Calculated properties

We ran DD-RSH-CAM on O2BrF [Cc, No. 9] (at 1 GPa) and found that its calculated band gap is 6.6 eV. We ran DFT (LDA) on VNbCN [C2/m, No. 12] (at 12 GPa) and found that its density of states within about 0.2 eV of the Fermi level is 0.385 states/eV per atom. When Cr3Re4 [I4/mmm, No. 139] is calculated with DFT-PBEsol, the volume is 13 Å³/atom. We ran HSE06+D3(BJ) on MgSc2S4 [R-3m] and found that its calculated smallest direct gap is 3.281 eV and its hole mass (harmonic mean over directions) is 1.376 m_e. In the lab, MgSc2S4 (Fd-3m) shows a band gap of 3.0 eV (powder, 300 K, optical). When CrRh2In [I4/mmm, No. 139] is calculated with hybrid DFT (HSE06), the net moment is 0.0 μB/atom. We ran MACE-MPA-0 (machine-learned potential) on FeSi2 [Cmce, No. 64] and found that its shear modulus (Hill average) is 104.6 GPa, its Young's modulus (Hill average) is 256.8 GPa, its Poisson's ratio (Hill average) is 0.228, its longitudinal speed of sound in a polycrystal is 7.758 km/s, its transverse speed of sound in a polycrystal is 4.606 km/s and its elastic Debye temperature is 652.9 K. When FeSi2 (Cmce) is measured, the Young's modulus is 205 GPa and the Debye temperature is 630 K (0 K, calorimetric, heat capacity). We ran DFT-PBEsol on Pb3LaSe4 [Cmmm, No. 65] and found that its volume is 29 Å³/atom. When AgAlSiTe4 [I-4] (+0.8% uniaxial strain along [001]) is calculated with hybrid DFT (HSE06), the lattice constant a is 6.148 Å, the lattice constant c is 11.52 Å, the density is 5.137 g/cm³, the mean distance to the nearest neighbour is 2.585 Å, the shortest distance from Ag to its first shell of neighbours is 2.811 Å and the longest distance from Ag to its first shell of neighbours is 2.811 Å. When hexagonal MoP (-1% biaxial strain in the (11-20) plane) is calculated with hybrid DFT (HSE06), the volume is 14 Å³/atom. In experiments on unstrained MoP (P-6m2), the volume is 14.35 Å³/atom (diffraction). When VCrB4 [Pmma, No. 51] (on the lattice of VWB4) is calculated with PBEsol+DMFT, the largest lasting moment of a d shell in the paramagnet is 1.355 μB, the largest instantaneous moment of a d shell is 2.295 μB and the mass enhancement of the quasiparticles is 2.869. We ran MACE-MPA-0 (machine-learned potential) on tetragonal MoB (-4.5% uniaxial strain along [001]) and found that its energy relative to the unstrained cell is 27.72 meV/atom and its uniaxial stress, positive in tension is -19.34 GPa. We ran DFT (r2SCAN) on AuGaCl4 [I-4, No. 82] (remark: without LO-TO splitting) and found that its top optical phonon is 359 cm-1. When Li2MgBr4 [Cmmm] (-0.8% uniaxial strain along [010]) is calculated with GLLB-SC, the calculated band gap is 7.9 eV. When BaMn2O8 [P-3m1, No. 164] is calculated with HLE17 (remark: doubtful), the hole mass (harmonic mean over directions) is 4.004 m_e. We ran WC on CuBiO2 [P21/m] and found that its calculated band gap is 0.7 eV. When Cs2MnF5 [P4/mmm] is calculated with rSCAN (remark: not the ground state), the net moment is 0.5 μB/atom.